Simulation summary

With r2SCANh, we obtain for SbB2O4F (space group P1) a volume of 9.9 Å^3/atom. With HSEsol, we obtain for cadmium indium telluride (CdIn2Te4) (space group I-42m) a volume of 34.4 Å^3/atom. Experiment gives CdIn2Te4 (I-4) a volume of 34.10 Å³/atom (diffraction). With DFT-r2SCAN, we obtain for Heusler PbHgBa2 a volume of 38.3 Å^3/atom. Calculations on Sn2InKS6 (space group C2/m) with DFT-r2SCAN yield a volume of 28.3 Å^3/atom.